DFT results

- AlSrLiF₆ [F-43m]: r2SCAN0 cell volume per atom 11.8 Å^3/atom
- Ag₂Lu₂CaS₅ [C2/m]: r2SCAN meta-GGA cell volume per atom 21.1 Å^3/atom
- rock-salt KBr: r2SCAN0 cell volume per atom 35.9 Å^3/atom; vs expt.: volume = 35.94 Å³/atom (diffraction)
- Rb2NaCuCl6 [I4/mmm], no spin: r2SCAN+rVV10 cell volume per atom 25.7 Å^3/atom